First-principles data

We ran PET-OMAD-S (machine-learned potential) on TaNb2WGe4 in R3m and found that its mean atomic volume is 17.3 Å³ per atom.

When VTi₃Si₄ in Pmmm, orthorhombic is calculated with PBEsol, the mean atomic volume is 13.8 Å³ per atom.

We ran PBE on TbN in Fm-3m (-0.8% uniaxial strain along [111]) and found that its mean atomic volume is 14.7 Å³ per atom. Measurements on unstrained TbN (Fm-3m) find a volume of 15.01 Å³/atom (diffraction).

We ran LDA on Sn₃S₂Se in P-3m1, trigonal and found that its mean atomic volume is 23.8 Å³ per atom.